DFT results

Formula; Space group; Case; observed; Functional; Result
wolframite-type MoNiO4; -; under an applied pressure of 20 GPa; MoNiO4 (P2/c) at ambient pressure: band gap = 1.7 eV (polycrystal, 295 K, optical reflectance edge); mBJ; calculated band gap 1.9 eV
Nb6GaCo; Pm-3; -; -; SCAN; net magnetic moment μ 0.2 μ_B/atom
AlGa2N3; C222; -; -; DFT (PBEsol); enthalpy of formation -0.9 eV atom⁻¹
Al2TaHf3C2; P-3m1; P-3m1 site ordering, fraction of unlike pairs = 17%; -; PET-OMAD-S (machine-learned potential); enthalpy of formation -0.7 eV atom⁻¹